Task: estimate the LDA result for LuSi$_2$NbO$_8$ [I$\bar{4}$m2] ((001) biaxial strain, ε = -1.5%).
Answer: volume 10.4 Å³/atom

Q: What does PET-OMat-S (machine-learned potential) give for Ca$_3$Ag$_3$AsP$_2$ [P$\bar{6}$2c]?
A: The energy of formation is -0.76 eV/atom.

Task: estimate the LAK result for SnGeSi$_4$ [P3m1].
Answer: hole mass (harmonic mean over directions) 0.190 m_e

Q: What does HSE06@PBE give for HfSn3O8 [Pmmm] (+1.5% shear strain between [100] and [001])?
A: The calculated smallest direct gap is 3.044 eV.

Task: estimate the PBEsol result for La$_3$Sc$_3$Tl$_2$C$_2$ [P$\bar{4}$m2] ((001) biaxial strain, ε = -1.5%).
Answer: volume 22.2 Å³/atom

Task: estimate the MACE-MPA-0 (machine-learned potential) result for CdZnSn$_2$Sb$_4$ [I$\bar{4}$] (-3% strain along the [100] axis, no transverse cell relaxation).
Answer: energy relative to the unstrained cell 4.901 meV/atom and uniaxial stress, positive in tension -1.551 GPa

Task: estimate the PBE+U result for ScMn$_2$NbO$_6$ [R3].
Answer: largest spin moment on one atom 4.590 μB

Q: What does LAK give for In$_4$Ga$_2$P$_3$Sb$_3$ [Cm] ((001) biaxial strain, ε = +1.6%) (remark: doubtful: the gap is so narrow that the bands may be crossed or inverted)?
A: The calculated smallest direct gap is 0.117 eV.

Q: What does optB86b-vdW give for LiZnAuSn [F-43m] (at 6 GPa)?
A: The volume is 16.5 Å³/atom.

Task: estimate the PET-OMat-S (machine-learned potential) result for MgSn$_3$O$_4$ [Amm2].
Answer: lowest optical phonon at the zone centre (negative if imaginary) 54.98 cm⁻¹

Q: What does PBE give for LaPd$_2$Si$_2$ [I4/mmm] ((001) biaxial strain, ε = -0.75%)?
A: The volume is 18.3 Å³/atom.

Q: What does PBEsol give for Ba2ZrTiO6 [Fm-3m] (+1.6% biaxial strain in the (110) plane) (remark: without LO-TO splitting)?
A: The top optical phonon is 756 cm-1.

Task: estimate the PBEsol result for anatase iridium(IV) oxide [I4$_1$/amd].
Answer: density of states within about 0.2 eV of the Fermi level 0.603 states/eV per atom, shear modulus (Hill average) 79.72 GPa, Young's modulus (Hill average) 211.9 GPa, energy relative to the rutile structure 302.8 meV/atom, Poisson's ratio (Hill average) 0.329 and longitudinal speed of sound in a polycrystal 5.501 km/s

Task: estimate the r2SCAN result for Al$_2$AsBi [P3m1].
Answer: bulk modulus 56 GPa

Task: estimate the LDA result for RuNiSi [F$\bar{4}$3m] (remark: without LO-TO splitting).
Answer: top optical phonon 296 cm-1

Task: estimate the optB86b-vdW result for TiCo [Pm$\bar{3}$m].
Answer: net moment 0.35 μB/atom

Task: estimate the PET-OMat-S (machine-learned potential) result for Pt$_2$Cu$_3$ [P6$_3$/mmc] (remark: doubtful: the cell is unstable against strain in DFT).
Answer: elastic constant C11 102.6 GPa, elastic constant C12 131.5 GPa, elastic constant C13 124.3 GPa, elastic constant C33 223.8 GPa and elastic constant C44 44.34 GPa

Q: What does B3PW91 give for Cd2HgS3 [Imm2]?
A: The calculated smallest direct gap is 1.584 eV.

Q: What does GW (G0W0 from PBE) give for B1 calcium monoselenide?
A: The calculated band gap is 3.73 eV.
In the lab, it shows a band gap of 3.85 eV (NaCl type, single crystal, 2 K, indirect, X conduction band to Gamma valence band).

Task: estimate the PBE result for VN [P-6m2] (on the lattice of TaN).
Answer: mean Fermi velocity 2.037 10⁵ m/s

Q: What does WC give for GeSi3 [P-4m2]?
A: The elastic constant C33 is 141.5 GPa and the elastic constant C44 is 69.86 GPa.

Q: What does r2SCAN give for TiNbAl6 [Cmmm] (-1% uniaxial strain along [100])?
A: The volume is 15.6 Å³/atom.

Task: estimate the PBE result for YTaS$_2$ [R$\bar{3}$m].
Answer: lattice constant a 3.810 Å, lattice constant c 17.41 Å, density 7.599 g/cm³ and mean distance to the nearest neighbour 2.598 Å

Task: estimate the PET-OMat-S (machine-learned potential) result for Ni$_3$AuInBi [P3m1].
Answer: bulk modulus 116 GPa

Task: estimate the r2SCAN result for NiCr$_2$S$_2$O$_{10}$ [P$\bar{1}$].
Answer: largest spin moment on one atom 1.590 μB

Task: estimate the LDA (VWN)+U result for CoNiF4 [Cmmm].
Answer: net moment 0.17 μB/atom

Q: What does HSE06@PBE give for orthorhombic perovskite barium zirconium trisulfide?
A: The calculated smallest direct gap is 2.115 eV.
In experiments on it, the band gap is 1.78 eV (powder, diffuse reflectance).

Task: estimate the PBE result for Ge$_{11}$Si [P3m1].
Answer: shear modulus (Hill average) 45.96 GPa, Young's modulus (Hill average) 110.3 GPa, elastic constant C11 128.3 GPa, elastic constant C12 32.64 GPa, elastic constant C13 20.24 GPa and elastic constant C33 147.5 GPa

Task: estimate the PET-OMAD-S (machine-learned potential) result for WPN3 [Amm2] (-1% biaxial strain in the (010) plane).
Answer: volume 13.2 Å³/atom

Q: What does PBEsol give for Sc$_2$YInN$_4$ [Pmm2] (remark: without LO-TO splitting)?
A: The top optical phonon is 591 cm-1.

Task: estimate the PBEsol result for LiMn$_2$O$_3$ [C2/c] (remark: not the ground state).
Answer: net moment 1.33 μB/atom

Q: What does PET-OMat-S (machine-learned potential) give for PtNiGeSi [P21] (+2% biaxial strain in the (100) plane)?
A: The volume is 14.7 Å³/atom.